| crystal | space group | system | theory | remark | result | observed |
|---|---|---|---|---|---|---|
| magnesium orthogermanate (Mg2GeO4) | Pbam | - | MACE-MPA-0 (machine-learned potential) | - | V/N 10.1 Å^3/atom | Mg2GeO4 (Fd-3m): volume 10.01 Å³/atom (diffraction) |
| Mn4ZnGaC2 | P-6m2 | neutral Mn-on-Ga antisite, 32-atom cell | rev-vdW-DF2 | - | average DOS within approximately ±0.4 eV of the Fermi level 0.705 states/eV per atom; spin polarization ratio near the Fermi energy -11.60 % | - |
| AlCoTi | Cmcm | - | SevenNet-0 (machine-learned potential) | - | V/N 13.6 Å^3/atom | - |
| Zn3BeSeTe3 | Cm | - | vdW-DF3-opt1 | doubtful: it includes the strain energy of another functional's geometry | enthalpy of formation -0.43 eV atom⁻¹ | - |